Simulation summary

[HSE06 hybrid DFT] Ag2InGaTe4 (I-4): theoretical smallest direct gap = 1.08 eV, theoretical electronic band gap E_g with SOC included = 0.85 eV [measured: AgGa0.5In0.5Te2 (alloy, I-42d): band gap = 1.12 eV (film, 295 K, optical absorption edge), band gap = 1.16 eV (film, 295 K, optical absorption edge)]
[r2SCAN+rVV10] Ti5ZnSb2 (I4/mcm): energy liberated on incorporation of F2 = 9.62 eV per molecule
[r2SCAN meta-GGA] triclinic Mn4Al11, non-spin-polarized: average volume per atom = 14 Å3/atom [measured: Mn4Al11 (P-1): volume = 14.45 Å³/atom (diffraction)]
[r2SCAN meta-GGA] Mn3Fe2Si3 (P63/mcm): ρ = 6.15 g/cm3, energy relative to the most stable decomposition products = -14 meV/atom, cohesive energy per atom = 4.49 eV per atom, Fermi-level density of states = 0.39 per eV per atom